First-principles data

Within PBEsol, a neutral vacancy on the O sublattice (1-fold site) in MoPO5 [P4/n] (28-atom cell, chemical potentials of the pure elements) is found to have a defect formation energy of 4.39 eV.
W incorporated on the Hf sublattice in Hf2CN [R-3m] (on 1 of 14 sublattice sites) was studied in r2SCAN, where its lattice constant a equals 3.223 Å, its length of lattice vector c equals 15.81 Å, its mean distance between the dopant and its 6 nearest neighbours equals 2.283 Å and its change in average atomic volume equals -1.023 %.
Within PBE, Sc2GaN3 [P-3m1] is found to have a calculated E_gap of 0.81 eV.
Sn incorporated on the In sublattice (site 3 of 4) in In4GaAlAs6 [P3m1] (on 1 of 12 sublattice sites) was studied in PBE (remark: doubtful: it includes the strain energy of another functional's geometry), where its substitution energy equals 0.62 eV.
Within LDA, a freestanding sheet of α-molybdenum ditelluride (layer count 2) is found to have an E_vac − E_VBM of 5.01 eV. In the lab, MoTe2 (P63/mmc) shows an ionisation energy of 4.9 eV ((0001) face, photoemission).
Within r2SCAN+D3(BJ), ε-InSe [P-6m2] is found to have a calculated E_gap of 0.74 eV. In experiments on it, the band gap is 1.31 eV (4 K, near-band-edge photoluminescence peak).
YInGa4Al2N8 [Cm] was studied in LAK, where its calculated E_gap equals 2.40 eV.
Within PBE, Ta4HfNbC6 [Cmmm] is found to have a density of 12.93 g/cm³, an average nearest-neighbor distance of 2.239 Å, a lattice constant a of 4.505 Å, a b of 13.50 Å, a length of lattice vector c of 4.508 Å and a mean interatomic distance between niobium and its 6 nearest neighbouring atoms of 2.258 Å.